DFT results

Task: estimate the HISS result for SrAl₆Zn₄ (space group P6̄m2, hexagonal).
Answer: mean atomic volume 18 Å³ per atom

Task: estimate the hybrid DFT (HSE06) result for Cs₂SeCl₂Br₄ (space group I4/mmm, tetragonal).
Answer: mean atomic volume 36 Å³ per atom

Task: estimate the DFT (r2SCAN) result for Ag4SeF2 (space group P21/m).
Answer: mean atomic volume 18 Å³ per atom

Q: What does r²SCAN+SOC give for Zr₃O (space group R3̄c, rhombohedral)?
A: The mean atomic volume is 18 Å³ per atom.
Measurements on it find a volume of 17.83 Å³/atom (diffraction).

Q: What does DFT (PBEsol) give for SrAgAl₃Ga₃ (space group P4mm, tetragonal) (biaxially strained by -1.5% in the (100) plane)?
A: The mean atomic volume is 20 Å³ per atom.

Q: What does DFT (PBEsol) give for Ca₃Sc₃Si₂TaO₁₄ (space group P321, trigonal)?
A: The mean atomic volume is 13 Å³ per atom.

Task: estimate the DFT (PBEsol) result for SrCd₂As₂ (space group P3̄m1, trigonal) (+0.8% [0001] uniaxial strain).
Answer: mean atomic volume 25 Å³ per atom

Task: estimate the DFT (r2SCAN) result for RbKHfCl₆ (space group I4̄, tetragonal).
Answer: mean atomic volume 29 Å³ per atom